Simulation summary

HSE06@PBE predicts that Zn$_2$SO (#8) (sheared by +3% between the [001] and [100] axes) has a theoretical smallest direct gap of 2.660 eV.
optB88-vdW predicts that MoWO$_6$ (#6) (+2.4% (001) biaxial strain) has a theoretical band gap of 1.62 eV.
PBEsol gives Ga$_2$LaN$_3$ (#164) an elastic constant C44 of 56.07 GPa.
PBEsol gives Bi2WO6 (Cmce) (+2% uniaxial strain along [001]) a volume of 13.5 Å³ per atom. As measured, unstrained Bi2WO6 (Pca21) has a volume of 13.53 Å³/atom (296 K, diffraction).
r2SCAN+rVV10 gives GaSbCl (#164) a density of states within about 0.2 eV of the Fermi level of 0.323 states/eV per atom.
MEAM (force field) gives L12 Fe3Pt (Pm-3m) (+2% uniaxial strain along [001]) a volume of 12.6 Å³ per atom. In experiments on unstrained Fe3Pt (Pm-3m), the volume is 12.97 Å³/atom (diffraction).
PET-OMat-S (machine-learned potential) gives B2 ZnEr (#221) (+2% axial strain in the [110] direction) an energy relative to the unstrained cell of 2.333 meV/atom and a uniaxial stress, positive in tension of 1.707 GPa.
GLLB-SC predicts that Zn2Sn2P3As (C2) (+1% biaxial strain in the (010) plane) has a hole mass (harmonic mean over directions) of 0.166 m_e.
PBEsol predicts that a sheet of MoSSe (uniaxial strain of +1.5% in the sheet plane, transverse to the shortest primitive vector, no Poisson relaxation) (remark: doubtful) has an electron affinity of 4.48 eV.
LDA predicts that AlGaN$_2$ (#156) has a mean electron effective mass of 0.27 electron masses.
GLLB-SC predicts that Nb$_2$AgLiO$_6$ (#146) (+3.6% (0001) biaxial strain) (remark: doubtful) has a hole mass (harmonic mean over directions) of 2.797 m_e.
PBE predicts that InAl$_3$P$_4$ (#215) has a mean electron effective mass of 0.44 electron masses.